Simulation summary

Calculations on ordered Hg$_{0.25}$Zn$_{0.75}$S (space group P$\bar{4}$m2) (under biaxial strain of -1.2% in the (001) plane) with Stillinger-Weber (force field) yield a mean atomic volume of 20.8 Å³ per atom.

Calculations on FeMg$_2$TaO$_6$ (space group Fm$\bar{3}$m) with MACE-MPA-0 (machine-learned potential) yield a mean atomic volume of 12.0 Å³ per atom.

Calculations on TiW$_2$NbO$_8$ (space group Pmmm) with MACE-MPA-0 (machine-learned potential) (remark: doubtful: it relaxed to a cell whose proportions differ from the given one's by over 8%) yield a mean atomic volume of 12.1 Å³ per atom.

Calculations on HfMo$_5$CN$_5$ (space group P3m1) (under biaxial strain of -4.5% in the (11$\bar{2}$0) plane) with DFT-r2SCAN yield a mean atomic volume of 9.8 Å³ per atom.

With DFT-r2SCAN, we obtain for SnWO$_5$ (space group Cm) (under biaxial strain of +0.75% in the (001) plane) a mean atomic volume of 12.9 Å³ per atom.

With SevenNet-0 (machine-learned potential), we obtain for Pb6SnS7 (space group R-3) a mean atomic volume of 26.8 Å³ per atom.

With PBE+D4, we obtain for Mg2Cl3Br (space group P3m1) a mean atomic volume of 23.4 Å³ per atom.

Calculations on Zn$_2$ScAl$_3$O$_8$ (space group R$\bar{3}$m) (under biaxial strain of -0.8% in the (0001) plane) with rigid-ion Morse (force field) yield a mean atomic volume of 9.9 Å³ per atom.

Calculations on W$_4$Ti (space group I4/m) with PET-OMAD-S (machine-learned potential) yield a mean atomic volume of 15.6 Å³ per atom.

Calculations on zinc-blende CuCl (space group F-43m) (started as zinc blende) with GFN1-xTB (tight binding) yield a mean atomic volume of 20.9 Å³ per atom. As measured, it has a volume of 19.90 Å³/atom (diffraction).

Calculations on galena (PbS) with rev-vdW-DF2 yield a mean atomic volume of 26.5 Å³ per atom. Experimentally, it has a volume of 25.86 Å³/atom (120 K, diffraction).

Calculations on WTeO$_6$ (space group P4/mmm) (at a pressure of 10 GPa) with DFT-r2SCAN yield a mean atomic volume of 12.9 Å³ per atom.